{"compound": "SrAlBi₂", "space_group": "P4/mmm", "method": "HSE", "cell volume per atom [Å3/atom]": 29.3}
{"compound": "CsDyS₂", "space_group": "R-3m", "measured": "a = 4.058, c = 24.008 Å", "method": "GGA-PBEsol", "density [g/cm^3]": 5.346, "mean nearest-neighbour (NN) spacing [angstrom]": 2.913, "unit-cell parameter a [angstrom]": 4.035, "unit-cell parameter c [angstrom]": 23.75, "⟨d_NN⟩ (Dy site, 6-fold coordination) [angstrom]": 2.742}
{"compound": "Tl2Al2Se3S", "space_group": "Pm", "method": "HSE", "calculated bandgap energy [eV]": 2.56}
{"compound": "BaSnZrTiO₆", "space_group": "P4mm", "method": "r2SCANh", "calculated bandgap energy [eV]": 2.17}
{"compound": "TaAsTe", "space_group": "P4/nmm", "method": "r²SCAN", "calculated bandgap energy [eV]": 0.00}
{"compound": "MgCr₅O₈", "space_group": "F-43m", "method": "GGA-PBEsol", "density [g/cm^3]": 4.705, "mean nearest-neighbour (NN) spacing [angstrom]": 1.987, "unit-cell parameter a [angstrom]": 8.349, "⟨d_NN⟩ (O site, 4-fold coordination) [angstrom]": 1.989}
{"compound": "Ba2LuBiO6", "space_group": "R-3", "method": "BEEF-vdW", "cell volume per atom [Å3/atom]": 16.1}
{"compound": "PbSb₂O₆", "space_group": "P-31m", "system": "-4.5% (0001) biaxial strain", "measured": "unstrained PbSb2O6 (P-31m): volume = 14.54 Å³/atom (diffraction)", "method": "MACE-MPA-0 (machine-learned potential)", "cell volume per atom [Å3/atom]": 14.5}
{"compound": "AlN", "space_group": "Fm-3m", "measured": "AlN (P63mc): volume = 10.43 Å³/atom (diffraction)", "method": "MEAM (force field)", "cell volume per atom [Å3/atom]": 8.6}
{"compound": "AgZnSeH", "space_group": "R-3m", "system": "at the lattice parameters of NaZnSeH", "method": "PBEsol+D3(BJ)", "calculated smallest direct gap [eV]": 1.388}
{"compound": "CoPdNi4", "space_group": "Pm", "method": "PET-OMat-S (machine-learned potential)", "minimum optical phonon frequency ω_min at the Γ point (imaginary modes negative) [cm^-1]": 98.57}
{"compound": "In2GaYN4", "space_group": "Amm2", "method": "r²SCAN", "calculated bandgap energy [eV]": 0.55}
{"compound": "MnCoC₂", "space_group": "Amm2", "system": "under an applied pressure of 6 GPa", "method": "HISS", "cell volume per atom [Å3/atom]": 8.3}
{"compound": "CH4N2Se", "space_group": "P-421m", "method": "HSE06+D3", "cell volume per atom [Å3/atom]": 13.8}
{"compound": "Ba₃ZrTi₂O₉", "space_group": "Pmm2", "system": "under an applied pressure of 6 GPa", "method": "HSE", "calculated smallest direct gap [eV]": 3.936}
{"compound": "YIn₂Ga₂N₅", "space_group": "Immm", "system": "at the lattice parameters of ScIn₂Ga₂N₅", "method": "TM", "calculated smallest direct gap [eV]": 1.062}